{"formula": "Cu1 K1 Mg1 Se2", "sg": "P2/c, No. 13", "case": "at 6 GPa", "xc": "PBEsol", "relative permittivity ε_r (electronic contribution, averaged over directions)": 6.116, "zero-frequency electronic refractive index (directional average)": 2.473}
{"formula": "Te1 Zr5", "sg": "C2/m, No. 12", "xc": "SOGGA", "remark": "doubtful: it relaxed to a cell whose proportions differ from the given one's by over 8%", "E_form [eV/atom]": -0.29}
{"formula": "ordered MgS0.25Te0.75", "sg": "Cm, No. 8", "case": "+2% biaxial (001) strain at constant perpendicular cell length", "xc": "PBEsol", "static dielectric constant ε_0": 8.3}
{"formula": "C38-type manganese aluminum germanide", "case": "at 20 GPa", "measured": "MnAlGe (P4/nmm) at ambient pressure: ordered moment = 1.4 μB (powder, for Mn, neutron diffraction)", "xc": "r2SCAN", "density of electronic states g(E) within roughly 0.2 eV on either side of the Fermi level [states/eV per atom]": 0.270, "spin polarization near the Fermi level [%]": 28.86, "highest spin magnetic moment among all atomic sites [Bohr magnetons]": 2.260}
{"formula": "ordered Hf0.75Zr0.25O2", "sg": "P-4m2, No. 115", "case": "under biaxial strain of -1.5% in the (100) plane", "xc": "r2SCAN", "strain energy E_s [meV/atom]": 4.934, "⟨σ_∥⟩ (tension positive) [GPa]": -4.876}
{"formula": "TaZrC2", "sg": "R3m", "xc": "r2SCAN", "density of electronic states g(E) within roughly 0.2 eV on either side of the Fermi level [states/eV per atom]": 0.455, "average Fermi velocity [10⁵ m/s]": 3.805, "polarization-averaged intraband plasma energy [eV]": 4.093, "free-carrier plasma energy in the ab plane [eV]": 4.478, "Drude plasma energy ħω_p along the c axis [eV]": 3.188, "ρ_0λ averaged over transport directions [10⁻¹⁶ Ω m²]": 12.32}
{"formula": "Hf4 P1", "sg": "Pm-3m, No. 221", "xc": "PBEsol", "E_form [eV/atom]": -0.22}
{"formula": "NbTe2 (niobium ditelluride)", "sg": "P6_3/mmc, No. 194", "xc": "rVV10", "E_form [eV/atom]": -0.37}
{"formula": "Co2AlSi", "sg": "P4/mmm", "xc": "GAM", "E_form [eV/atom]": -0.78}
{"formula": "O8 Pb1 Rb2 Se2", "sg": "R-3m, No. 166", "xc": "MACE-MPA-0 (machine-learned potential)", "VRH shear modulus G [GPa]": 13.61, "isotropic Young's modulus in the Voigt–Reuss–Hill (VRH) scheme [GPa]": 35.25, "elastic stiffness c11 [GPa]": 53.32, "elastic stiffness c12 [GPa]": 27.96, "elastic stiffness c13 [GPa]": 14.66, "elastic stiffness c33 [GPa]": 42.27}
{"formula": "Hf2CrN3", "sg": "Immm", "case": "+1.5% biaxial strain in the (001) plane", "xc": "HSE06", "mean atomic volume [A^3/atom]": 11.2}
{"formula": "ZrPd2O6", "sg": "P-31m", "case": "+0.5% uniaxial strain along [1-100]", "xc": "r2SCAN", "mean atomic volume [A^3/atom]": 11.3}
{"formula": "Co2Al2PbSi", "sg": "Imma", "xc": "rev-vdW-DF2", "magnetization M [μ_B/atom]": 0.16}
{"formula": "Ag1 Sb1 Yb1", "sg": "F-43m, No. 216", "measured": "Ag1 Sb1 Yb1 (Pnma): volume = 24.57 Å³/atom (diffraction)", "xc": "rMS-RPBEl", "mean atomic volume [A^3/atom]": 25.3}
{"formula": "Fe1 V3", "sg": "Pm-3n, No. 223", "case": "under biaxial strain of -2.25% in the (001) plane", "xc": "HSE06", "density of electronic states g(E) within roughly 0.2 eV on either side of the Fermi level [states/eV per atom]": 0.544, "strain energy E_s [meV/atom]": 21.50, "⟨σ_∥⟩ (tension positive) [GPa]": -13.10}
{"formula": "Ba3 Y1", "sg": "P4/mmm, No. 123", "xc": "r2SCAN", "density of electronic states g(E) within roughly 0.2 eV on either side of the Fermi level [states/eV per atom]": 1.311, "polarization-averaged intraband plasma energy [eV]": 2.409, "free-carrier plasma energy in the ab plane [eV]": 2.434, "Drude plasma energy ħω_p along the c axis [eV]": 2.357, "ρ_0λ averaged over transport directions [10⁻¹⁶ Ω m²]": 26.75, "ρ_0λ within the basal plane [10⁻¹⁶ Ω m²]": 27.09}